Computed values

Crystal & Space group & System & Functional & Remark & Result & measured \\
\hline
VRu3Ge2 & P4/mmm & (101) surface, 8.5 Å film & HSE12 & - & calculated band gap 0.00 eV & - \\
SrMo8C9 & Cc & middle pair & r2SCAN-L & - & density of states within about 0.4 eV of the Fermi level 0.472 states/eV per atom & - \\
Zr2TiSn & P4/mmm & Hf substituting for Zr, 1 in 16 & r2SCAN+SOC & doubtful: it includes the strain energy of another functional's geometry & substitution energy 0.18 eV & - \\
TaCoTe2 & P21/c & free-standing 2D crystal, 1 layer & BEEF-vdW & - & work function 4.61 eV & - \\
Fe2Sb3 & R-3c & - & PET-OMat-S (machine-learned potential) & - & shear modulus (Hill average) 38.70 GPa; Young's modulus (Hill average) 103.7 GPa; elastic constant C11 142.2 GPa; elastic constant C12 98.32 GPa; elastic constant C13 92.52 GPa; elastic constant C33 127.5 GPa & - \\
Ca2Pd4InSb3 & P-4m2 & neutral Sb antisite on the Ca site, 30-atom cell & hybrid DFT (HSE06) & - & density of states within about 0.4 eV of the Fermi level 0.381 states/eV per atom & - \\
La3PdAl3Si2 & P31m & - & HISS & - & density of states within about 0.4 eV of the Fermi level 0.372 states/eV per atom & - \\
Mn2CoAl & F-43m & W substituting for Co, 1 in 8 & DFT (r2SCAN) & doubtful & net spin moment of the cell 61 μB; largest spin moment on one atom 3.660 μB & - \\
CaAg4P2 & P42/mnm & (001) surface plane, 8.2 Å film & DFT (PBEsol) & - & surface energy 0.86 J/m2 & - \\
In2GaP3 & Pmn21 & neutral P antisite on the In site (site 1 of 2), 24-atom cell & DFT (PBEsol) & - & calculated gap between filled and empty levels 0.037 eV & - \\
ThIrAl & P-62m & (10-10) surface plane, 12.3 Å film & DFT (PBEsol) & - & work function 3.00 eV & - \\
Ni6InSb & P-6m2 & neutral missing Ni atom (site 2 of 2), 24-atom cell, from the pure elements & r2SCAN+rVV10 & - & formation energy 0.71 eV & - \\
CsBC2F8 & P21/m & (010) surface plane, 11.3 Å film & AM05 & - & electron affinity 0.55 eV & - \\
Ag3CuZn12 & P4/mmm & Cd substituting for Zn (site 2 of 5), 8.33% Cd & MVS & - & density of states within about 0.4 eV of the Fermi level 0.243 states/eV per atom & - \\
SrCuZn3 & Cmcm & (100) surface plane, 6.0 Å film & r2SCAN+D3(BJ) & - & density of states within about 0.2 eV of the Fermi level 0.465 states/eV per atom & - \\
Sn2Si5C & Pm & neutral missing C atom, 32-atom cell & DFT (r2SCAN) & - & mean outward shift of the defect site's first shell of neighbours -0.125 Å; largest shift of a host atom 1.982 Å & - \\
Sc4Pd2AuAg & R-3m & - & DFT (r2SCAN) & - & density of states within about 0.4 eV of the Fermi level 0.715 states/eV per atom & - \\
Cd6SSe3Te2 & Pm & neutral Se antisite on the Te site (site 1 of 2), 24-atom cell, from the pure elements & DFT (r2SCAN) & - & formation energy -0.48 eV & - \\
W5CrN6 & P3m1 & neutral missing W atom (site 5 of 5), 48-atom cell & hybrid DFT (HSE06) & - & largest spin moment on one atom 2.086 μB & - \\
Na3TaS4 & I-42m & (100) surface, 9.2 Å film & hybrid DFT (HSE06) & - & calculated band gap 2.60 eV & - \\
MoO3 & Pnna & neutral Li interstitial, 32-atom cell, Mo-rich & optB88-vdW & doubtful: it includes the strain energy of another functional's geometry & formation energy -2.64 eV & - \\
Nb2CrMn & P4/mmm & - & SCAN+rVV10 & - & density of states within about 0.4 eV of the Fermi level 0.687 states/eV per atom & - \\
HfCo2B2 & I4/mmm & (100) surface plane, 3.4 Å film & DFT (PBEsol) & - & calculated band gap 0.00 eV & - \\
NaTl2AlF6 & Fm-3m & neutral missing Al atom, 40-atom cell, from the pure elements & DFT (PBEsol) & - & formation energy 12.20 eV & - \\
Cd2HgS2Se & Imm2 & Cl substituting for Se, 1 in 5 & r2SCAN+D3(BJ) & doubtful: it includes the strain energy of another functional's geometry & substitution energy -0.02 eV & - \\
orthorhombic YNiO3 perovskite & - & - & r2SCAN+rVV10 & - & density of states within about 0.4 eV of the Fermi level 0.124 states/eV per atom; spin polarisation near the Fermi level 98.55 %; largest spin moment on one atom 0.966 μB & YNiO3 (phase not stated): ordered moment 1.4 μB (for Ni, Ni2+ site, expanded octahedra, neutron diffraction) \\
SrBi2O4 & C2/m & S substituting for O (site 2 of 4), 1 in 16 & DD-r2SCANH & - & calculated widest gap near the Fermi level 4.300 eV; calculated gap between filled and empty levels 4.300 eV & - \\
Ba2La2CoTe2O12 & R-3 & - & sX-LDA & - & calculated widest gap near the Fermi level 4.076 eV; calculated gap between filled and empty levels 4.076 eV; largest spin moment on one atom 2.829 μB & ordered moment 0.63 μB (for Co, 1.6 K, powder neutron diffraction) \\
Hf4CuGa & P4/mcc & (101) surface plane, 8.1 Å film & r2SCAN+SOC & - & work function 3.73 eV & - \\
Mn23C6 & Fm-3m & Ge substituting for C, 1 in 6 & DFT (r2SCAN) & doubtful & density of states within about 0.4 eV of the Fermi level 0.752 states/eV per atom; spin polarisation near the Fermi level -7.16 %; net spin moment of the cell 12.37 μB; largest spin moment on one atom 3.162 μB & - \\
CaAl2B2O7 & R32 & Cd substituting for Al, 1 in 8 & HISS & doubtful: the cell isn't fully relaxed & calculated widest gap near the Fermi level 3.683 eV; calculated gap between filled and empty levels 3.117 eV; net spin moment of the cell 1 μB; largest spin moment on one atom 0.788 μB & - \\
NiAu & P4/nmm & (001) surface plane, 20.8 Å film & DFT (LDA) & - & surface energy 1.33 J/m2 & - \\